Simulation summary

PET-OMat-S (machine-learned potential) gives CoPtSi2 (space group P4mm) a volume of 13.1 Å³ per atom.
LAK gives TiSi (space group Cmmm, No. 65) a volume of 14.7 Å³ per atom.
r²SCAN predicts that ordered Sc0.25Al0.75N (space group Cm, No. 8) has a volume of 11.3 Å³ per atom.
GGA-PBE predicts that KLi6BiO6 (space group R-3m, No. 166) has a volume of 11.0 Å³ per atom. When KLi6BiO6 (R-3m) is measured, the volume is 10.65 Å³/atom (293 K, diffraction).
r²SCAN predicts that LaAg2 (space group P6/mmm, No. 191) has a volume of 24.7 Å³ per atom.
GGA-PBEsol gives PtNiGeSi (space group Pmc21, No. 26) (-0.5% biaxial strain in the (001) plane) a volume of 14.0 Å³ per atom.
SevenNet-l3i5 (machine-learned potential) gives RuPtCu2Al8 (space group C2) (+1% biaxial strain in the (001) plane) a volume of 15.6 Å³ per atom.
PBE+D3(BJ) predicts that WVSe4 (space group P-6m2, No. 187) (-1.5% uniaxial strain along [1-100]) has a volume of 19.4 Å³ per atom.
PBE+D3(BJ) gives ordered W0.5Mo0.5S2 (space group P-6m2, No. 187) (+0.5% biaxial strain in the (0001) plane) a volume of 17.5 Å³ per atom.
GGA-PBE predicts that VAl2Sn3 (space group C2221, No. 20) has a volume of 22.0 Å³ per atom.
PET-OMat-S (machine-learned potential) gives Ga4N2PAs (space group Pm, No. 6) a volume of 16.7 Å³ per atom.
PET-OMAD-S (machine-learned potential) gives NiAs-type PtPb a volume of 22.0 Å³ per atom. Experimentally, PtPb (P63/mmc) has a volume of 21.49 Å³/atom (diffraction).
MACE-MPA-0+D3(BJ) (machine-learned potential) predicts that tetradymite-type Sb2SeTe2 (+0.75% biaxial strain in the (0001) plane) has a volume of 29.9 Å³ per atom. As measured, unstrained Sb2SeTe2 (R-3m) has a volume of 30.32 Å³/atom (302 K, diffraction).
GGA-PBE gives Au4PbSnP4 (space group Amm2, No. 38) (-0.75% biaxial strain in the (001) plane) a volume of 21.1 Å³ per atom.
CHGNet 0.3.0 (machine-learned potential) gives Y2MnFeO6 (space group P4/mmm, No. 123) a volume of 11.6 Å³ per atom.
LDA predicts that In6AlP7 (space group I-4m2, No. 119) (+4.5% biaxial strain in the (001) plane) has a volume of 24.9 Å³ per atom.